PBEsol run on Au1 Ni2 Pt1 Sc4 in R3̄m, (101̄0) face, slab thickness = 6.6 Å finished: WF = 3.45 eV
r²SCAN run on Li4 Os4 Pb1 Sn3 V4 in P4̄3m finished: enthalpy of formation = -0.17 eV per atom
r²SCAN run on ordered Ba₀.₅Sr₀.₅PtGa in P3̄m1 finished: volume = 25.4 A^3/atom
r²SCAN run on Ta2 Te3, V_Te⁰ center (site 3 of 3) in a sheet, supercell size: 30 atoms, chemical potential limit: Ta-rich finished: formation energy E_f = 2.17 eV
MS-PBEl run on In2 S4 Se1 in C2/m (remark: doubtful: it includes the strain energy of another functional's geometry) finished: energy relative to the composition-weighted average of In₂Se₅ and In₂S₅ in their C2/m forms = -80.78 meV per atom
r²SCAN run on FeSO4 in Pmn21, (100) surface, 5.9 Å film (remark: not the ground state) finished: magnetization M = 0.67 Bohr magnetons per atom
HSE06 run on Cs2 F6 V1 in Fm3̄m, Cr_V center, 1/4 substitution (remark: doubtful: the cells may be in different spin or electronic states, so their differences needn't come from the stated change) finished: theoretical maximum bandgap in the neighbourhood of the Fermi energy = 2.407 eV
PBEsol run on In3 La3 Pt2 Rh1 in P6̄2m, (101̄0) face, slab thickness = 6.6 Å finished: WF = 2.81 eV
HSE06 run on KInS in Cmcm, (001) surface, 15.0 Å film finished: CBM depth below vacuum = 2.74 eV
LDA run on Au3InSb2 in I4/mmm, (110) surface, 8.4 Å film (remark: doubtful) finished: average DOS within approximately ±0.2 eV of the Fermi level = 0.415 states/eV per atom
r²SCAN run on Ba3 Ge4 in Immm, (010) face, slab thickness = 10.0 Å finished: average DOS within approximately ±0.2 eV of the Fermi level = 0.463 states/eV per atom
DD-r²SCANH run on zinc-blende aluminum phosphide in F4̄3m, W_Al center, 1/27 substitution (remark: doubtful) finished: theoretical maximum bandgap in the neighbourhood of the Fermi energy = 1.162 eV, theoretical energy separation between the highest filled and lowest empty states = 1.162 eV, total spin moment m_s of the cell = 1 μB, maximum local spin moment = 0.690 μB; vs experiment: undoped AlP (F-43m): band gap 2.5 eV